- W5S6Se4 [Cm], under biaxial strain of -1.6% in the (001) plane: r2SCAN+D3(BJ) (remark: doubtful) CBM effective mass 0.54 m_e
- NaBiS2 [R-3m], under biaxial strain of +1.6% in the (0001) plane: DFT-PBEsol CBM effective mass 0.24 m_e
- GaSbO4 [P3121], on the lattice of GaAsO4: DFT-PBE CBM effective mass 0.35 m_e
- Ga2Al2P3As [Pm], uniaxially strained by +2.4% along [100]: DFT-PBEsol CBM effective mass 0.32 m_e
- Ca3BN2Br3 [R32], +3% biaxial strain in the (0001) plane, other dimensions held: DFT-PBEsol CBM effective mass 0.38 m_e
- LuScO2I2 [P4mm]: PBE+D3(BJ) CBM effective mass 2.65 m_e
- ScAgBr4 [P2/m]: GLLB-SC (remark: doubtful) CBM effective mass 1.53 m_e
- 21R-SiC, under biaxial strain of +2% in the (0001) plane: DFT-PBEsol CBM effective mass 0.41 m_e; vs measured: unstrained SiC (phase not stated): electron mass = 0.6 m_e
- B2NP [P-6m2], under 3 GPa pressure: GFN1-xTB (tight binding) CBM effective mass 0.74 m_e
- BaPbTi2O6 [Pmm2], +1.6% biaxial strain in (010), no Poisson relaxation: DFT-PBEsol (remark: doubtful) CBM effective mass 0.73 m_e
- GeSnO4 [Pmn21]: DFT (LDA) CBM effective mass 0.17 m_e
- cubic SrTiO3 [Pm-3m], +3% [111] uniaxial strain, lateral dimensions fixed: DFT-PBE CBM effective mass 0.59 m_e; vs measured: SrTiO3 (Pm-3m): electron mass = 1.5 mₑ (a cyclotron mass, at a low temperature, by quantum oscillations, on electron-doped single crystals)
- KNbCl6 [F-43m]: PBE+D3(BJ) (remark: doubtful) CBM effective mass 1.55 m_e
- MgTiTa2O8 [P2]: DFT-PBEsol (remark: doubtful) CBM effective mass 2.50 m_e
- GaAl2As3 [Imm2]: GLLB-SC (remark: doubtful) CBM effective mass 0.34 m_e
- SrCaTi2O6 [I-42m], under biaxial strain of -1.2% in the (001) plane: r2SCAN+D3(BJ)-ATM (remark: doubtful) CBM effective mass 0.87 m_e
- InGaSe2 [P3m1]: r2SCAN+rVV10 CBM effective mass 0.11 m_e
- W3MoS8 [P-6m2]: r2SCAN+D3(BJ) CBM effective mass 0.65 m_e
- ScInN2 [P3m1]: DFT-PBEsol CBM effective mass 0.19 m_e
- Th2CeO6 [Immm], +1.6% uniaxial strain along [001]: DFT-PBEsol (remark: doubtful) CBM effective mass 8.98 m_e
- GeBi2Te4 [R-3m]: rVV10 CBM effective mass 0.12 m_e
- GeSiO4 [P321], -1.6% biaxial strain in the (0001) plane: DFT (r2SCAN) CBM effective mass 0.56 m_e
- SnGeSSe [Pm], +3% biaxial strain in (001), no Poisson relaxation: DFT (LDA) (remark: doubtful) CBM effective mass 0.49 m_e
- GeSSe [P1]: DFT (LDA) CBM effective mass 0.71 m_e
- HfZr2O6 [Immm], under 16 GPa pressure: RPBE CBM effective mass 0.77 m_e
- K2CaTiO4 [Pmm2]: vdW-DF-C09 (remark: doubtful) CBM effective mass 1.08 m_e
- ilmenite-type CaSnO3: rSCAN CBM effective mass 0.39 m_e
- MgZn4S5 [R3m]: DFT-PBEsol CBM effective mass 0.18 m_e
- ZrPtS2Se2, nanosheet, isotropic in-plane strain of +1.6%: DFT (r2SCAN) (remark: doubtful: the k-points may have missed a band edge, or a crossing of bands) CBM effective mass 0.42 m_e
- alpha-BeCl2 [Ibam], -1% biaxial strain in the (100) plane: r2SCAN+D3(BJ) CBM effective mass 0.61 m_e
- Ba2InSbTe5 [Cmc21]: DFT-PBEsol CBM effective mass 0.16 m_e
- GaTe, nanosheet, isotropic in-plane strain of -0.75%: DFT (r2SCAN) CBM effective mass 0.27 m_e